Calculated properties

formula; space group; theory; theoretical bandgap energy [eV]; experiment
LaSb3Te7Se2; C2221; HSEsol; 1.2; -
BaSrCu4O8; Cmmm; hybrid DFT (HSE06); 2.6; -
Ga3OCl4; P-1; hybrid DFT (HSE06); 4.5; -
Ba2In4AsP3; P3m1; hybrid DFT (HSE06); 0.6; -
ScNb3O6; R32; hybrid DFT (HSE06); 1.8; -
Ba3Sn2O6; R3c; hybrid DFT (HSE06); 3.3; -
KVWO6; Pnma; DFT (r2SCAN); 3.2; -
chalcopyrite MgSnSb2; -; hybrid DFT (HSE06); 1.0; -
NiSiSe; Pca21; DD-r2SCANH with spin-orbit coupling; 0.3; -
SrPb4Te5; R-3m; hybrid DFT (HSE06); 1.3; -
Ag2MgSiTe4; I-4; hybrid DFT (HSE06); 1.8; -
Ag2Au2SiSe4; I222; hybrid DFT (HSE06); 1.1; -
NbW4Ge2Si8; I4/mmm; DFT (PBEsol); 0.0; -
NH4PbF3; R3c; optB86b-vdW; 4.0; -
CaGeTe2; Pmn21; r2SCAN+rVV10; 1.1; -
BaIn4Se7; Pc; hybrid DFT (HSE06); 2.1; -
Rb2NaCaBiSe; P4/nmm; r2SCAN+rVV10; 1.5; -
zinc-blende GaP; -; DFT (r2SCAN); 1.8; band gap 2.26 eV (300 K)
BaCu2SiTe4; Cc; hybrid DFT (HSE06); 1.1; -
Ca2AuO3; C2/m; hybrid DFT (HSE06); 2.3; -
CdGe2Te2Br2; P-3m1; hybrid DFT (HSE06); 0.8; -
Y2AsN; R-3m; DFT (r2SCAN); 0.0; -
NaY2Hf4C2N5; R-3m; hybrid DFT (HSE06); 0.9; -
NiCmO3; Pnma; DFT (r2SCAN); 0.0; -